In₄PdZn (P4/mmm, No. 123) by HSE06 => calculated energy band gap 0.00 eV
MoO₄Zn (C2/c, No. 15) by vdW-DF-C09 => mean atomic volume 11.6 A^3/atom; vs experimental value: MoO4Zn (P-1): volume = 14.27 Å³/atom (diffraction)
RaAgPoF (P4/nmm) by N12 => calculated minimum direct band gap 0.509 eV
Ce₂Si₇ (Cmmm, No. 65), (110) facet, 11.4 Å thick film by r²SCAN (remark: doubtful: the average over energy may be far from the value at the Fermi level itself, and can even change the other way) => density of states N(E) averaged over approximately EF ± 0.2 eV 0.762 states/eV per atom
Mg₅O₆Zn (P-4m2, No. 115), (110) facet, 4.0 Å thick film by HSE06 => surface energy σ 1.15 J m⁻²
Al₂As₄Ga₃P (Cm, No. 8), Te_As defect (next to 1 Al and 3 Ga), 1-in-12 replacement by r²SCAN => calculated width of the largest electronic gap close to EF 1.514 eV, calculated ε(lowest unoccupied) − ε(highest occupied) 0.000 eV
CrTa₄W (P4/mmm, No. 123) by r²SCAN => a 3.190 Å, unit cell dimension c 9.763 Å, mass per unit volume 16.04 g/cm³, mean distance to the closest neighbouring atom 2.733 Å, shortest interatomic distance d_min 2.701 Å
MoAl5 (C2/c), Sn substituting for Mo, 1 in 6 by PBEsol => density of states N(E) averaged over approximately EF ± 0.4 eV 0.369 states/eV per atom
cubic Laves phase Cr₂Nb, Ag_Nb defect, 1-in-8 replacement by LDA (remark: doubtful: it includes the strain energy of another functional's geometry) => ΔE_sub 1.32 eV
SrCuF4 (I4/mcm), neutral Cu vacancy, 24-atom cell, from the pure elements by SevenNet-l3i5 (machine-learned potential) => formation enthalpy 4.19 eV
In₆LaNi₄ (I-42m, No. 121), (001) facet, 4.7 Å thick film by PBEsol => surface energy σ 1.29 J m⁻²
Se₃Y₂ (Fddd, No. 70) by PBEsol => mean atomic volume 27.9 A^3/atom
TiGeO4 (I41/a) by r²SCAN => B0 211 GPa
Br₆K₂Os (C2/m, No. 12), (001) facet, 17.8 Å thick film by PET-OMat-S (machine-learned potential) => surface energy σ 0.04 J m⁻²
GeBi2Te4 (R-3m), Cd substituting for Bi, 1 in 8 by HSE06 (remark: doubtful: it includes the strain energy of another functional's geometry) => ΔE_sub 0.33 eV
CuOSSc (R-3m, No. 166), (11-20) facet, 5.4 Å thick film by HISS => calculated energy band gap 2.36 eV
Al₂As₃In₄P₃ (P3m1, No. 156), Fe_Al defect (site 1 of 2), 1-in-8 replacement by HSE06 (remark: doubtful: it includes the strain energy of another functional's geometry) => ΔE_sub 1.70 eV
Al₄Ca₂IrPt₃ (C222, No. 21), Si_Al defect (site 1 of 3), 1-in-12 replacement by PBEsol => ΔE_sub 0.16 eV
IrTi₃ (Fm-3m, No. 225), (110) facet, 8.8 Å thick film by r2SCAN+SOC => surface energy σ 2.14 J m⁻²
ScHf3Al8 (P3m1), neutral Hf vacancy (next to 12 Al, 1 Hf and 3 Sc), 36-atom cell, from the pure elements by r²SCAN => formation enthalpy 2.39 eV
LaSiZn (P-6m2, No. 187), (11-20) facet, 23.0 Å thick film by r²SCAN => work function 3.40 eV
GaSBr (Pmn21), Pb substituting for Ga, 1 in 8 by r2SCAN+D3(BJ) => M_tot per cell 1 μB, largest on-site spin moment 0.312 μB
AlGaN₅Sc₃ (Imm2, No. 44) by SevenNet-l3i5 (machine-learned potential) => mean atomic volume 10.7 A^3/atom
CaF₆In (Fm-3m, No. 225), (001) facet, 4.3 Å thick film by r²SCAN => work function 9.66 eV